When SnO₂ (tin(IV) oxide) in No. 87 is calculated with r²SCAN, the cell volume per atom is 15.2 Å^3/atom. Experiment gives SnO2 (P42/mnm) a volume of 11.92 Å³/atom (diffraction).
When AlGa2N2P in Imm2 is calculated with MS-PBEl, the cell volume per atom is 13.9 Å^3/atom.
We ran rVV10 on C5H8O3 in C2/c and found that its cell volume per atom is 8.3 Å^3/atom. In experiments on C5H8O3 (C2/c), the volume is 8.71 Å³/atom (100 K, diffraction).
When Ta4ZrFe5 in P4/mmm (at 6 GPa) is calculated with PET-OMat-S (machine-learned potential), the cell volume per atom is 14.3 Å^3/atom.
We ran PET-OMat-S+D3(BJ) (machine-learned potential) on C16H11ClO in P1 and found that its cell volume per atom is 9.9 Å^3/atom. Experimentally, it has a volume of 10.22 Å³/atom (100 K, diffraction).
When antifluorite magnesium methanide (uniaxial strain ε = -2% along [111]) is calculated with HSE, the cell volume per atom is 13.1 Å^3/atom.
We ran CHGNet 0.3.0 (machine-learned potential) on InGaAsSb in P4/mmm (at 1.5 GPa) and found that its cell volume per atom is 23.8 Å^3/atom.
When Cd₃BeSeTe₃ in No. 38 is calculated with PET-MAD-S 1.6 (machine-learned potential), the cell volume per atom is 30.1 Å^3/atom.
We ran rVV10 on UNTe in No. 129 and found that its cell volume per atom is 21.7 Å^3/atom. Experiment gives it a volume of 19.60 Å³/atom (diffraction).
We ran GGA-PBEsol on NbHfF₆ in No. 123 (P4/mmm ordering, 67% unlike pairs) and found that its cell volume per atom is 17.5 Å^3/atom.
We ran GGA-PBEsol on Cu₃LiNa₂Si₆ in No. 155 and found that its cell volume per atom is 21.1 Å^3/atom.
We ran r²SCAN on CoMn₃ in No. 194 and found that its cell volume per atom is 10.2 Å^3/atom.
When InScY₆N₈ in No. 10 is calculated with revTPSS, the cell volume per atom is 14.0 Å^3/atom.
When GaNi₆Al in No. 123 is calculated with r²SCAN, the cell volume per atom is 11.0 Å^3/atom.
We ran r²SCAN on Al₃CoNi₂ in No. 65 and found that its cell volume per atom is 11.6 Å^3/atom.
We ran PET-OMat-S (machine-learned potential) on TaNbCo4Mo2 in P-4m2 and found that its cell volume per atom is 13.7 Å^3/atom.
We ran MACE-MPA-0 (machine-learned potential) on Mo₃As in No. 223 and found that its cell volume per atom is 15.3 Å^3/atom.
When NiCo₃ in No. 187 is calculated with PET-OMat-S (machine-learned potential), the cell volume per atom is 10.8 Å^3/atom.
We ran optPBE-vdW on AlKMg₂Te₄ in No. 121 and found that its cell volume per atom is 35.1 Å^3/atom.
When Sn₄Ag₃ZnBa₂ in No. 115 is calculated with r²SCAN, the cell volume per atom is 26.6 Å^3/atom.
We ran OFR2 on InYOTe₂ in No. 129 and found that its cell volume per atom is 25.6 Å^3/atom.
We ran PET-MAD-S 1.6 (machine-learned potential) on Au₂RbPSe₄ in No. 23 (+1.5% biaxial strain parallel to (001)) and found that its cell volume per atom is 29.8 Å^3/atom.
We ran r²SCAN on In₃Pd₂ in No. 164 (-2% biaxial strain parallel to (101̄0)) and found that its cell volume per atom is 19.7 Å^3/atom.
We ran r2SCAN+D3(BJ) on C₄H₈N₁₀O₈ in No. 2 (pressurized to 2 GPa) and found that its cell volume per atom is 8.7 Å^3/atom. When C4H8N10O8 (P-1) at ambient pressure is measured, the volume is 9.79 Å³/atom (296 K, diffraction).